DFT results

DFT-r2SCAN predicts that Ti3Si5Ge in C2 (-2.25% uniaxial strain along [100]) has an atomic volume of 14 Å^3/atom.
MACE-MPA-0+D3(BJ) (machine-learned potential) predicts that trigonal Se (+4.5% strain applied along the [11-20] axis) has an atomic volume of 29 Å^3/atom. Experimentally, unstrained Se (P3221) has a volume of 27.10 Å³/atom (diffraction).
DFT-PBEsol predicts that cubic CaSiS₃ in Pm-3m, #221 has an atomic volume of 19 Å^3/atom.
DFT-PBEsol gives triclinic Au₃Cu₃P₂S₈ in P1, #1 an atomic volume of 19 Å^3/atom.
DFT-r2SCAN gives tetragonal niobium oxide Nb₄O₅ in P4₂/nmc, #137 (under biaxial strain of -2.4% in the (110) plane) an atomic volume of 12 Å^3/atom. As measured, unstrained Nb4O5 (P42/nmc) has a volume of 11.83 Å³/atom (diffraction).
DFT-r2SCAN gives orthorhombic strontium phosphide SrP₆ in Fddd, #70 an atomic volume of 21 Å^3/atom.
DFT-PBEsol gives monoclinic lithium vanadium oxide Li₃VO₄ in P2/c, #13 an atomic volume of 8 Å^3/atom. Experimentally, Li3VO4 (Pmn21) has a volume of 10.65 Å³/atom (diffraction).
SevenNet-l3i5 (machine-learned potential) gives CrRuFe2 in P4/mmm an atomic volume of 12 Å^3/atom.